| formula | symmetry | case | method | remark | result | experimental value |
|---|---|---|---|---|---|---|
| rock-salt PbSe | Fm-3m | - | DFT-LDA | doubtful: the gap is so narrow that the bands may be crossed or inverted | calculated band gap 0.06 eV | band gap 0.18 eV (rocksalt, 82 K, optical absorption) |
| hexagonal Hg<sub>2</sub>La | P6/mmm | -3% biaxial strain in the (0001) plane | revPBE | - | density of states within about 0.2 eV of the Fermi level 0.873 states/eV per atom; mean Fermi velocity 4.210 10⁵ m/s | - |
| CdZnS2 | Ima2 | -4.5% biaxial strain in the (100) plane | PET-OMat-S+D3(BJ) (machine-learned potential) | - | volume 21.2 Å³/atom | - |
| tetragonal NiCo<sub>2</sub>RuSi<sub>8</sub> | P4/mmm | - | LDA (VWN) | - | density of states within about 0.4 eV of the Fermi level 0.344 states/eV per atom | - |
| orthorhombic CoAgRuTa | Pmmm | - | DFT-LDA | - | density of states within about 0.2 eV of the Fermi level 0.760 states/eV per atom; mean Fermi velocity 2.635 10⁵ m/s; spin polarisation near the Fermi level -49.28 %; largest spin moment on one atom 0.584 μB | - |
| monoclinic SnSi<sub>3</sub>CGe<sub>3</sub> | Pm | +1% biaxial strain in the (001) plane | GFN1-xTB (tight binding) | - | density of states within about 0.2 eV of the Fermi level 0.234 states/eV per atom; energy relative to the unstrained cell 0.988 meV/atom; mean in-plane stress, positive in tension 0.969 GPa | - |
| hexagonal Pt<sub>6</sub>HfSi<sub>6</sub> | P6/mmm | - | DFT (PBEsol) | doubtful | density of states within about 0.4 eV of the Fermi level 0.460 states/eV per atom | - |
| monoclinic ordered Sn<sub>0.25</sub>Ge<sub>0.25</sub>Si<sub>0.5</sub>O<sub>2</sub> | Pm | - | GW (G0W0 from PBE) | - | calculated band gap 4.05 eV | - |
| trigonal ordered Mg<sub>0.5</sub>Cd<sub>0.5</sub>Te | P3m1 | at 2 GPa | GLLB-SC | - | hole mass (harmonic mean over directions) 0.383 m_e | - |
| monoclinic Ge<sub>2</sub>SiN<sub>4</sub> | Pm | - | DFT (PBEsol) | - | volume 11.7 Å³/atom | - |
| alpha-cristobalite SiO<sub>2</sub> | - | -2% uniaxial strain along [001] | non-SCC DFTB (tight binding) | - | energy relative to the unstrained cell 0.617 meV/atom; uniaxial stress, positive in tension -0.730 GPa | - |
| trigonal ordered Sn<sub>0.25</sub>Si<sub>0.75</sub>C | P3m1 | +3% biaxial strain in the (0001) plane, other dimensions held | HSE06@PBE | - | calculated smallest direct gap 3.536 eV | - |
| hexagonal ReTiTe<sub>4</sub> | P-6m2 | - | DFT (PBE) | - | density of states within about 0.2 eV of the Fermi level 0.680 states/eV per atom; spin polarisation near the Fermi level 3.05 % | - |
| orthorhombic In<sub>2</sub>Sc<sub>2</sub>YN<sub>5</sub> | Imm2 | - | DFT (PBEsol) | doubtful | hole mass (harmonic mean over directions) 0.382 m_e | - |
| rhombohedral SnMgP<sub>2</sub> | R3m | - | DFT (PBEsol) | - | formation energy -0.22 eV/atom | - |
| triclinic NbTaO<sub>5</sub> | P1 | P1 order with 33% unlike pairs | r2SCAN meta-GGA | doubtful: it includes the strain energy of another functional's geometry | energy relative to the Pm order -2.950 meV/atom | - |
| tetragonal Co<sub>2</sub>GdSi<sub>2</sub> | I4/mmm | +1.2% uniaxial strain along [001] | DFT (PBE) | - | magnetic moment 1.42 μB/atom | - |
| triclinic TiZnLi<sub>2</sub>H<sub>8</sub> | P-1 | - | mBJ | doubtful | electron effective mass 1.62 m_e | - |
| rhombohedral Au<sub>5</sub>Sb | R32 | - | vdW-DF2 | - | bulk modulus 89 GPa | - |
| half-Heusler BiPtDy | - | +1% biaxial strain in the (001) plane, other dimensions held | DFT (PBE) | - | calculated band gap 0.00 eV | - |
| CsCl-type RuTi | - | -2.4% uniaxial strain along [110] | DFT (PBE) | - | density of states within about 0.2 eV of the Fermi level 0.257 states/eV per atom; mean Fermi velocity 7.087 10⁵ m/s; energy relative to the unstrained cell 7.037 meV/atom; uniaxial stress, positive in tension -6.205 GPa | - |
| tetragonal Zr<sub>2</sub>PbBaO<sub>6</sub> | P4/mmm | -0.5% biaxial strain in the (001) plane | DFT-LDA | - | volume 14.0 Å³/atom | - |
| orthorhombic Hf<sub>2</sub>ScKO<sub>6</sub> | Amm2 | - | DFT (PBEsol) | - | volume 13.5 Å³/atom | - |
| rock-salt CrN | - | - | HSE06 hybrid DFT | not the ground state | largest spin moment on one atom 2.514 μB | ordered moment 2.4 μB (for Cr, in the orthorhombic phase below the Néel point, by neutron diffraction) |
| monoclinic SnPbCs<sub>4</sub>Se<sub>6</sub> | Cm | - | DFT (PBE) | - | lattice constant a 15.31 Å; lattice constant b 7.653 Å; lattice constant c 10.93 Å; density 4.235 g/cm³; mean distance to the nearest neighbour 2.940 Å; β of the conventional cell 125.4 ° | - |
| tetragonal ordered Al<sub>0.5</sub>In<sub>0.5</sub>N | P4/mmm | at 3 GPa | GW (G0W0 from PBEsol) | - | calculated band gap 2.26 eV | Al0.5In0.5N (alloy, wurtzite, P63mc): optical gap 2.56 eV (film, sputtered on sapphire, degenerate n-type 10^20-10^21 cm-3, Burstein-Moss shifted) |
| monoclinic AlIn<sub>5</sub>P<sub>2</sub>As<sub>4</sub> | Pm | -2.4% biaxial strain in the (001) plane | DFT (PBE) | - | volume 26.5 Å³/atom | - |
| G-phase Al<sub>16</sub>Co<sub>7</sub>Zr<sub>6</sub> | - | -0.5% uniaxial strain along [001] | PET-MAD-S 1.6 (machine-learned potential) | - | energy relative to the unstrained cell 0.154 meV/atom; uniaxial stress, positive in tension -0.739 GPa | - |
| rhombohedral CdRuPBi | R3m | - | DFT (PBE) | - | calculated band gap 0.00 eV | - |
| wurtzite HgTe | P6<sub>3</sub>mc | - | DFT (PBE) | - | elastic constant C44 10.61 GPa; Poisson's ratio (Hill average) 0.332; longitudinal speed of sound in a polycrystal 2.626 km/s; transverse speed of sound in a polycrystal 1.317 km/s; elastic Debye temperature 132.0 K | HgTe (F-43m): Poisson's ratio 0.35 (290 K, Hill average from single-crystal stiffnesses), longitudinal speed of sound 2.76 km/s (298 K), Debye temperature 141.5 K |
| BaCuP | P63/mmc | - | rev-vdW-DF2 | - | volume 23.7 Å³/atom | - |
| cubic Hf<sub>3</sub>GeO<sub>8</sub> | P-43m | -1% biaxial strain in the (111) plane | DFT (PBE) | - | energy relative to the unstrained cell 2.322 meV/atom; mean in-plane stress, positive in tension -3.257 GPa | - |